{"formula": "HfSc3N4", "sg": "Pm-3m, #221", "xc": "GGA-PBEsol", "V/N [Å³/atom]": 11.2}
{"formula": "WO3", "sg": "Pm-3m", "xc": "PET-MAD-S 1.6 (machine-learned potential)", "remark": "without LO-TO splitting", "highest optical phonon frequency at Γ [cm^-1]": 554}
{"formula": "germane", "sg": "Cmcm, #63", "xc": "GGA-PBE", "average DOS within approximately ±0.2 eV of the Fermi level [states/eV per atom]": 0.135}
{"formula": "ZrPbSi2O8", "sg": "Pmmm, #47", "case": "P = 5 GPa", "xc": "GGA-PBE", "a [Å]": 3.004, "b-axis length [Å]": 6.517, "cell parameter along the c axis [Å]": 6.645, "density ρ [g/cm^3]": 6.161, "average nearest-neighbor distance [Å]": 1.899, "shortest Pb–neighbor distance in the first coordination shell [Å]": 2.028}
{"formula": "molybdenum", "observed": "C44 110 GPa (single crystal, 293 K, ultrasonic), Poisson's ratio 0.31 (polycrystal, 295 K), longitudinal speed of sound 6.25 km/s (bcc), transverse speed of sound 3350 m/s, or 3.35 km/s (bcc), Debye temperature 380 K (approximate value)", "xc": "AM05", "C44 [GPa]": 111.6, "polycrystalline Poisson's ratio ν (Hill average)": 0.303, "v_L (polycrystal) [km s⁻¹]": 6.669, "transverse sound velocity v_t of the polycrystalline aggregate [km s⁻¹]": 3.547, "elastic Debye temperature θ_D [K]": 474.8}
{"formula": "YScSi2O7", "sg": "C2", "case": "+1.5% biaxial strain in the (001) plane", "xc": "GGA-PBE", "remark": "doubtful", "hole conductivity effective mass (directional harmonic mean) [m_0]": 2.286}
{"formula": "ZrSi2N4", "sg": "Cc, #9", "xc": "GGA-PBEsol", "density ρ [g/cm^3]": 4.503, "average nearest-neighbor distance [Å]": 1.765, "a [Å]": 6.208, "b-axis length [Å]": 9.652, "cell parameter along the c axis [Å]": 5.710, "∠(a, c) of the conventional cell [degrees]": 118.7}
{"formula": "Ge3Sn", "sg": "C2/m, #12", "case": "[001]–[010] shear strain: +4.5%", "xc": "GGA-PBEsol", "calculated electronic band gap [eV]": 0.00}
{"formula": "Ba2TiTaO6", "sg": "P4/mmm, #123", "xc": "r²SCAN", "net magnetization [μB/atom]": 0.07}
{"formula": "In3GaTe4", "sg": "I-42m, #121", "xc": "r²SCAN", "calculated electronic band gap [eV]": 0.00}
{"formula": "Ge2Sc2Te5", "sg": "P-3m1", "case": "P-3m1 order with 14% unlike pairs", "xc": "vdW-DF-cx", "V/N [Å³/atom]": 28.3}
{"formula": "NbMnCoAl", "sg": "F-43m, #216", "case": "(001) in-plane biaxial strain of -1%", "xc": "MACE-MPA-0 (machine-learned potential)", "remark": "without LO-TO splitting", "highest optical phonon frequency at Γ [cm^-1]": 333}